Crystal & Space group & Case & Functional & Remark & Volume [Å3/atom] & experimental value \\
\hline
TaMnPd6 & P4/mmm & - & r2SCAN meta-GGA & - & 15.0 & - \\
Ti3VAl2N2 & P3m1 & - & DFT (PBEsol) & - & 12.5 & - \\
Cd3Hg2Se2Te3 & Cm & +0.8% biaxial strain in the (001) plane & DFT (PBEsol) & doubtful: it relaxed to a cell whose proportions differ from the given one's by over 8% & 32.3 & - \\
Sc4TeSe5 & C2 & - & DFT (PBEsol) & - & 24.5 & - \\
PdNiInSb & P4mm & - & DFT (PBEsol) & - & 17.6 & - \\
Mg3CdHf4Au6 & Pm & - & rVV10 & - & 21.0 & - \\
Zr3N & P6322 & - & MACE-MPA-0 (machine-learned potential) & - & 18.2 & - \\
Be2SnPbAs4 & I-4 & at 4 GPa & HSE06 hybrid DFT & - & 21.4 & - \\
V2CrMo & P4/mmm & - & DFT-LDA & - & 12.7 & - \\
Sr2Cu3O5 & Cmmm & -2% biaxial strain in the (010) plane & DFT (PBEsol) & - & 12.6 & - \\
Ba3CaW2O6F8 & P1 & - & PET-OMat-S (machine-learned potential) & - & 15.9 & - \\
ZnInF6 & R-3 & +1.2% uniaxial strain along [0001] & DFT (PBEsol) & - & 13.5 & - \\
Sb3Se4 & P63/m & - & HSEsol & - & 26.7 & - \\
antiperovskite Ca3SnO & Pm-3m & -0.75% uniaxial strain along [111] & HSE06 hybrid DFT & - & 22.4 & unstrained Ca3SnO (Pm-3m): volume = 22.59 Å³/atom (diffraction) \\
sulfur & P3221 & - & r²SCAN+D3(BJ) & - & 23.8 & S (Fddd): volume = 25.78 Å³/atom (diffraction) \\
CaLa2Zn6 & P6/mmm & -1.5% uniaxial strain along [0001] & r2SCAN meta-GGA & - & 22.3 & - \\